First-principles data

| Compound | Symmetry | Case | Method | Average volume per atom [A^3/atom] | experiment |
|---|---|---|---|---|---|
| rhombohedral Ta$_{2}$W$_{4}$Mo | R-3m | +1.6% strain applied along the [0001] axis | r2SCAN+SOC | 16 | - |
| ZrIrCoAl | F-43m | +1.2% biaxial strain in the (001) plane | MACE-MPA-0 (machine-learned potential) | 15 | - |
| Zr4GaN2S | P-6m2 | - | revTPSS | 15 | - |
| Sn2Pb2SeSTe2 | Pm | - | r2SCAN+rVV10 | 30 | - |
| monoclinic barium metaniobate (BaNb$_{2}$O$_{6}$) | C2/m | -1.6% strain applied along the [001] axis | DFT-PBEsol | 15 | unstrained BaNb2O6 (P21/c): volume = 13.86 Å³/atom (diffraction) |
| hexagonal ScPdGa | P-6m2 | - | DFT-r2SCAN | 17 | - |
| scheelite strontium tungsten oxide | I4$_{1}$/a | -1.5% strain applied along the [110] axis | DFT-PBEsol | 14 | - |
| KLiZrF6 | P312 | - | WC | 16 | - |
| rhombohedral NaGeCl$_{3}$ | R3c | - | DFT-r2SCAN | 30 | - |
| γ-TiCu | P4/nmm | +1.2% biaxial strain in the (100) plane | DFT-HSE06 | 14 | unstrained TiCu (P4/nmm): volume = 14.22 Å³/atom (diffraction) |
| InAl5As3Sb3 | P3m1 | -1% biaxial strain in the (11-20) plane | PET-OMAD-S (machine-learned potential) | 26 | - |
| InScGe2O7 | C2 | - | SevenNet-l3i5 (machine-learned potential) | 13 | - |